Formula & Space group & Theory & Remark & Volume [Å³ per atom] & measured \\
\hline
Fe3CoNi & P4mm, no. 99 & SevenNet-0 (machine-learned potential) & - & 11 & - \\
LaScCu2Ni2 & P-3m1, no. 164 & PET-OMat-S (machine-learned potential) & - & 17 & - \\
Hf6In2N & P-3m1, no. 164 & DFT-r2SCAN & - & 20 & - \\
CaNiSiGe2 & I4mm, no. 107 & DFT-r2SCAN & - & 17 & - \\
NiAs-type BaO & P63/mmc & DFT-HSE06 & - & 20 & - \\
NaAg2AsO4 & I-42m, no. 121 & DFT-PBEsol & - & 15 & - \\
Sr3Zr2PbO9 & P-3m1, no. 164 & DFT-PBEsol & - & 14 & - \\
ZrAuCu & I4mm, no. 107 & MACE-MPA-0 (machine-learned potential) & - & 18 & - \\
ZnCdGe2N4 & Pc, no. 7 & DFT-r2SCAN & - & 12 & - \\
MgYAgAu & I4/mmm, no. 139 & OFR2 & - & 20 & - \\
Au4Al & I4/m, no. 87 & EAM (force field) & doubtful: it relaxed to a cell whose proportions differ from the given one's by over 8% & 17 & Au4Al (P213): volume = 16.59 Å³/atom (diffraction) \\
1T-TiS2 & - & optPBE-vdW & - & 20 & volume = 19.14 Å³/atom (diffraction) \\